Calculated properties

According to PBE, NiCu (space group P-6m2) (remark: doubtful: it includes the strain energy of another functional's geometry) has a ΔHf of 0.05 eV per atom.

At the PBE level, HfSc3N4 (space group Pm-3m) (remark: without LO-TO splitting) shows a highest Γ-point phonon frequency of 534 cm-1.

In the lab, CsSnI3 (Pnma) shows a volume of 43.59 Å³/atom (300 K, diffraction). At the WC level, alpha-CsSnI3 (space group Pm-3m) shows a cell volume per atom of 46.9 A^3/atom.

At the PBEsol level, In2GaAlN4 (space group P3m1) shows a calculated minimum direct band gap of 0.457 eV.

At the LDA (VWN) level, InGaS2 (space group R3m) shows a calculated E_gap of 0.71 eV.

At the PBE level, RbGaCuAs2 (space group P-4m2) (at 4 GPa) shows a calculated E_gap of 0.00 eV.

According to revPBE+D3, MgZnO2 (space group Pmn21) (-2% uniaxial deformation along [010]) has a softest optical mode frequency at q = 0 (negative if unstable) of 87.04 cm-1.

At the r²SCAN level, CdZn2Te3 (space group P3m1) shows a hole effective mass (harmonic mean over directions) of 0.243 m_e.

At the PET-OMat-S (machine-learned potential) level, ZrTiSi4 (space group F222) (sheared by +1.12% between the [010] and [100] axes) shows a total energy per atom referenced to zero strain of 0.571 meV atom⁻¹ and a shearing stress (τ) of 1.003 GPa.

According to rev-vdW-DF2, Ge2BiScS5 (space group P3m1) has a density ρ of 4.718 g cm⁻³, an average nearest-neighbor distance ⟨dNN⟩ of 2.648 Å, an a-axis lattice constant of 3.842 Å, a lattice parameter c of 15.40 Å and a mean distance d_avg of the 6 nearest atoms from the Sc site of 2.631 Å.

As measured, TiMn2 (P63/mmc) has a = 4.81, c = 7.88 Å (MgZn2 type (C14)). According to PBEsol, TiMn2 (space group P63/mmc) has an a-axis lattice constant of 4.674 Å, a lattice parameter c of 7.715 Å, a density ρ of 7.177 g cm⁻³ and an average nearest-neighbor distance ⟨dNN⟩ of 2.441 Å.

According to PBE+D3(BJ), ZrTe5 (space group Cmcm) (+1% uniaxial deformation along [100]) has a cell volume per atom of 32.3 A^3/atom.

According to MACE-MPA-0 (machine-learned potential), Sc2AlGaO6 (space group Cm) (at 8 GPa) has a cell volume per atom of 10.8 A^3/atom.

According to PBE, Ge5C (space group P-62m) has an electronic DOS in a window of about ±0.4 eV centered on the Fermi energy of 0.076 states/eV per atom.

According to LDA, HfSiC2 (space group R3m) (remark: doubtful: it includes the strain energy of another functional's geometry) has a ΔHf of 0.01 eV per atom.

At the HSE06@PBE level, Ga8TeSe7 (space group P3m1) (-2.4% biaxial strain in the (0001) plane) shows a calculated minimum direct band gap of 1.244 eV.

According to PBE, RhIrO4 (space group Cmmm) (under biaxial strain of -2% in the (100) plane) has a distance from Ir to its farthest first-shell neighbor of 1.966 Å and a (100) out-of-plane strain of 1.023 %.

At the PBEsol level, Mg2GeO4 (space group Fd-3m) shows a ΔHf of -2.45 eV per atom.

At the PBE level, fcc Ta shows an electronic DOS in a window of about ±0.2 eV centered on the Fermi energy of 1.227 states/eV per atom and an average electron speed at the Fermi level of 5.522 10⁵ m/s.

In experiments on Hf2Ni (I4/mcm), the volume is 17.95 Å³/atom (diffraction). According to PET-OMat-S (machine-learned potential), Hf2Ni (space group I4/mcm) has a cell volume per atom of 17.8 A^3/atom.

According to PBE, V3PtSi4 (space group Pm) has an electronic DOS in a window of about ±0.2 eV centered on the Fermi energy of 0.851 states/eV per atom, a spin polarisation in the vicinity of the Fermi level of 8.14 % and a largest local spin magnetic moment μ_spin of 0.486 μ_B.

According to PET-MAD-S 1.6+D3(BJ) (machine-learned potential), Sn3S2Se4 (space group R3) has a bulk elastic modulus of 38 GPa.

At the LDA level, GeSi2 (space group P-3m1) (remark: without LO-TO splitting) shows a highest Γ-point phonon frequency of 501 cm-1.

At the PET-MAD-S 1.6 (machine-learned potential) level, ZrTaGe2 (space group Pmmm) shows a polycrystalline shear modulus in the Voigt-Reuss-Hill approximation of 58.55 GPa and a Young's modulus (Voigt–Reuss–Hill average) of 152.7 GPa.

As measured, CO2 (alpha-CO2 (cubic), Pa-3) has a highest zone-centre phonon of 2344 cm⁻¹ (film, 65 K, infrared transmission spectroscopy). According to PBE, CO2 (space group P6222) (remark: without LO-TO splitting) has a highest Γ-point phonon frequency of 1204 cm-1.

At the PET-OMAD-S (machine-learned potential) level, WMoN2 (space group P3m1) (P3m1 ordering, 6% unlike pairs) shows a polycrystalline shear modulus in the Voigt-Reuss-Hill approximation of 188.8 GPa, a Young's modulus (Voigt–Reuss–Hill average) of 481.7 GPa, an elastic constant C11 of 562.4 GPa, an elastic constant C12 of 233.0 GPa, an elastic constant C13 of 243.0 GPa and an elastic constant C33 of 671.7 GPa.

At the rev-vdW-DF2 level, GeHfCSn (space group R3m) shows a cell volume per atom of 20.9 A^3/atom.

According to WC, ScGa2Al2N5 (space group P1) (remark: doubtful: it includes the strain energy of another functional's geometry) has an energy per atom referenced to the C2/m atomic arrangement of 11.86 meV atom⁻¹.

According to PBEsol, Cd4SSe3 (space group Cm) has an a-axis lattice constant of 15.70 Å, a lattice parameter b of 4.252 Å, a lattice parameter c of 7.359 Å, a density ρ of 5.499 g cm⁻³, an average nearest-neighbor distance ⟨dNN⟩ of 2.577 Å and a β angle of the conventional unit cell of 117.9 deg.

At the PBEsol level, MnNbSi2 (space group P21) (+0.8% uniaxial deformation along [010]) shows a cell volume per atom of 13.7 A^3/atom.

As measured, HfO2 (monoclinic, P21/c) has a smallest direct gap of 5.61 eV (powder, 300 K, diffuse reflectance). According to GW (G0W0@LDA), rutile HfO2 (space group P42/mnm) has a calculated minimum direct band gap of 5.883 eV.

At the PBE level, PbTiO3 (space group Imma) (remark: doubtful) shows an effective mass of electrons of 0.71 m_e.